With DFT (r2SCAN), we obtain for Ga3VO7 in R3m a formation energy of -2.2 eV per atom.

Calculations on Sm2Zr2O7 in Fd-3m with DFT (r2SCAN) yield a density of 6.60 g/cm³ and an energy above competing phases of -1 meV/atom. Experiment gives Sm2Zr2O7 (Fd-3m) a density of 6490 kg/m³.

Calculations on Sr2ScAlO5 in Ima2 with hybrid DFT (HSE06) yield a theoretical least direct gap of 4.91 eV.

Calculations on Bi2Mg6O9 in P-1 with DFT (r2SCAN) yield a formation energy of -2.4 eV per atom.

With DFT (r2SCAN), we obtain for Hf4GaPb2N2 in P-6m2 a density of 11.88 g/cm³, an energy above competing phases of 100 meV/atom, a cohesive energy of 5.79 eV/atom and a states at Fermi level of 0.37 per eV per atom.

With r²SCAN0, we obtain for cubic HfBa26CO26 in #225 a theoretical band gap of 1.8 eV.

Calculations on monoclinic Li2B6O9F2 in #9 with DFT (r2SCAN) yield a formation energy of -2.7 eV per atom.

Calculations on tetragonal Bi2InLiCs2 in #115 with r²SCAN+rVV10 yield a mean surface energy of the equilibrium shape of 0.27 J/m², a share of the equilibrium shape on its main form of face of 52 %, a flatness of the equilibrium shape of 2.32, an elongation of the equilibrium shape of 1, a sphericity of the equilibrium shape of 0.80 and a formation energy of a 5 nm particle of -0.477 eV per atom.

With DFT (r2SCAN), we obtain for Er3NiPd in R3 a density of 9.92 g/cm³, an energy above competing phases of 28 meV/atom and a states at Fermi level of 0.93 per eV per atom.

Calculations on orthorhombic VTaO5 in #62 with DFT (r2SCAN) yield a bulk modulus of 124 GPa.

With r²SCAN+rVV10, we obtain for hexagonal MoHgSe2 in #187 a volume of 22 Å³ per atom.

With hybrid DFT (HSE06), we obtain for triclinic YNdBI2Br6 in #1 (remark: 4f levels left out) a theoretical least direct gap of 3.55 eV and a theoretical band gap with spin-orbit coupling of 3.39 eV.

With DFT (r2SCAN), we obtain for trigonal CuCo2Te in #164 a bulk modulus of 45 GPa.

Calculations on InGa2Hf3Se9 in P-31m with r²SCAN+rVV10 yield a shear modulus of 22 GPa and a Young's modulus of 53 GPa.

With hybrid DFT (HSE06), we obtain for hexagonal Mo6CrHgSi14N28 in #174 a theoretical band gap of 1.9 eV.

Calculations on triclinic W4V8Hf7PtO48 in #1 with hybrid DFT (HSE06) yield a theoretical least direct gap of 3.77 eV.

Calculations on rhombohedral Pd4Rh3Mn2Mg4Ba2 in #166 with r²SCAN+rVV10 (remark: the magnetic order is undecided) yield a largest atomic moment of 3.94 μB, a magnetisation of 0.36 T, a size of the spin polarisation at Fermi level of 1 % and a lead of parallel spins over the best other order of 3 meV per magnetic atom.

Calculations on tetragonal Ni2MgO4 in #91 with r²SCAN+U yield a volume of 10 Å³ per atom.

With hybrid DFT (HSE06), we obtain for VMoO5 in Pnma a theoretical band gap of 1.5 eV. In experiments on VMoO5 (P4/n), the optical gap is 0.9 eV (direct allowed extrapolation, lower of two edges, photoacoustic spectroscopy).

Calculations on the (131) surface of ScTa5C6 in C2/m with DFT (r2SCAN) yield a surface energy of 1.7 J/m².

With DFT (LDA), we obtain for hexagonal Sn4Ni9Te8 in #194 a density of 8.57 g/cm³, an energy above competing phases of -5 meV/atom and a states at Fermi level of 0.60 per eV per atom.

Calculations on the (0001) hexagonal SnHf3 surface in #194 with DFT (PBEsol) yield a work function of 4.3 eV.

With r²SCAN+rVV10, we obtain for monoclinic TcB3O8 in #4 a shear modulus of 27 GPa and a Young's modulus of 66 GPa.

Calculations on the (0001) surface of Ti2ZnN in P63/mmc with DFT (r2SCAN) yield a surface energy of 2.0 J/m².

Calculations on the H_i defect in rhombohedral Pt15Ba2K6 in #166 with DFT (r2SCAN) (remark: in a cell of 23 atoms) yield a binding energy of one added H atom of 0.58 eV and a volume that one added H atom takes up of 2.7 Å³.

With hybrid DFT (HSE06), we obtain for monoclinic Ti16AgLu15O56 in #12 a theoretical band gap of 2.0 eV.

Calculations on tetragonal AlSb (aluminium antimonide) in #136 with DFT (r2SCAN) yield a volume of 31 Å³ per atom. As measured, AlSb (F-43m) has a volume of 28.86 Å³/atom (diffraction).

Calculations on tetragonal SnPtCoMn in #131 with DFT (r2SCAN) yield a density of 11.71 g/cm³, an energy above competing phases of 62 meV/atom, a cohesive energy of 4.58 eV/atom and a states at Fermi level of 0.28 per eV per atom.

Calculations on hexagonal Sc2B2Cl in #194 (face: (0 0 1)) with DFT (r2SCAN) yield a share of the equilibrium shape on {0001} of 55 %.

Calculations on the (112) orthorhombic CuZrSi surface in #62 with DFT (r2SCAN) yield a surface energy of 2.0 J/m².

With DFT (r2SCAN), we obtain for tetragonal TaZrSi2AsSe in #129 a formation energy of -0.9 eV per atom.

With r²SCAN+rVV10, we obtain for rhombohedral Sn2S3 (ditin trisulfide) in #148 (orbitals: S Sn) a theoretical excess of a free layer's least direct gap over its band gap of 0.17 eV, a depth of a free layer's highest filled level below the vacuum's of 5.45 eV, a step in the vacuum level across a free layer of 0.00 eV, a theoretical excess of a free layer's band gap over the crystal's of 0.71 eV and a net moment of a free layer of 0 μB per nm².